Calculated properties

[HSE06+D3] C₁₀H₁₄MgN₄O₈ [P1̄, No. 2], at 1 GPa: calculated E_gap = 4.75 eV
[r2SCAN meta-GGA] Y4CuAuZn2 [Pmm2], on the lattice of Y4CdAuZn2: calculated E_gap = 0.00 eV
[GFN1-xTB (tight binding)] PbSi7C3Ge5 [R3m], at 12 GPa: calculated E_gap = 0.00 eV
[HSE03] TaSiGe [P3₁12, No. 151]: calculated E_gap = 0.00 eV [expt.: TaSiGe (phase not stated): band gap 0 eV (metallic, no gap)]
[DFT (PBEsol)] RuZr₆S [P1̄, No. 2]: calculated E_gap = 0.00 eV
[SG4] Ta₄BaC₆ [P4/mmm, No. 123], -1% uniaxial strain along [110]: calculated E_gap = 0.00 eV
[HSE12s] PdCr₂Te₆ [P3̄1m, No. 162]: calculated E_gap = 0.00 eV
[HSE06 hybrid DFT] SnCdAg₂Te₄ [I4̄2m, No. 121], -2% uniaxial strain along [001]: calculated E_gap = 0.58 eV
[HSE12s] NiPd₄Co₃ [Pmm2, No. 25], +1% uniaxial strain along [010]: calculated E_gap = 0.00 eV
[r2SCANh] SnFeNbLi [F4̄3m, No. 216], -0.5% biaxial strain in the (001) plane: calculated E_gap = 1.31 eV
[HSE06 hybrid DFT] Fe₃V [Pm3̄n, No. 223] (remark: doubtful): calculated E_gap = 0.00 eV
[HSEsol] BaSrPt2Sn6 [Amm2]: calculated E_gap = 0.00 eV
[HSE06+D3(BJ)] SbBiTe₃ [C2/m, No. 12]: calculated E_gap = 0.56 eV
[DFT (PBEsol)] Sn₂Pb₄S₃Se₃ [Cm, No. 8]: calculated E_gap = 0.15 eV
[optB88-vdW] PdBaS₂ [Cmcm, No. 63], -2% biaxial strain in the (001) plane: calculated E_gap = 0.35 eV
[DFT-LDA] Sn₃CdS₃Te [R3m, No. 160], on the lattice of CdZn3S3Te: calculated E_gap = 0.00 eV
[DD-RSH-CAM] Al₈C₂S₇O [Cm, No. 8]: calculated E_gap = 3.54 eV
[HSE06 hybrid DFT] Mg2CdZnS4 [Cm], Cm order: calculated E_gap = 3.24 eV
[HSE06 hybrid DFT] Cd₂SnS₂Se [I4mm, No. 107], +1.5% biaxial strain in the (110) plane, other dimensions held: calculated E_gap = 0.00 eV
[r2SCAN meta-GGA] GaPt₆Mg [P4/mmm, No. 123]: calculated E_gap = 0.00 eV
[HSEsol] CoCaSr₂S₆ [P2₁/c, No. 14], spins alternating (001) planes: calculated E_gap = 0.20 eV
[HSE06+D3] C₄H₅NO₃ [P2₁2₁2₁, No. 19]: calculated E_gap = 5.86 eV
[optB88-vdW] C₂₈H₂₀N₂O₂S₂ [P2₁/c, No. 14], at 1.5 GPa: calculated E_gap = 1.10 eV
[HSE03] Ag₂CaS₂ [P3̄m1, No. 164], at 10 GPa: calculated E_gap = 1.86 eV
[HSE06+D3(BJ)] TiZr2S5Se [Cm], -1.5% biaxial strain in the (001) plane: calculated E_gap = 1.07 eV
[PBEsol+DMFT] Al₅NiAgBa [Imm2, No. 44]: calculated E_gap = 0.00 eV
[HSE06+D3(BJ)] Hf₃SSe₃Te₂ [Cm, No. 8], +0.8% biaxial strain in the (100) plane: calculated E_gap = 0.52 eV
[DFT (PBEsol)] TiFePtZn [F-43m]: calculated E_gap = 0.00 eV
[BEEF-vdW] Ge₃Sn₄C₃ [R3m, No. 160]: calculated E_gap = 0.00 eV
[HSE06 hybrid DFT] InAlAs2 [P3m1], -3% biaxial strain in the (11-20) plane: calculated E_gap = 1.49 eV
[HSE06 hybrid DFT] IrCaO₃ [P6₃22, No. 182], at 2 GPa: calculated E_gap = 0.00 eV [expt.: IrCaO3 (post-perovskite, Cmcm) at ambient pressure: band gap 0.34 eV (resistivity)]
[DFT (PBEsol)] Sn₄Au₃Ni₅Zr₄ [P4̄3m, No. 215]: calculated E_gap = 0.00 eV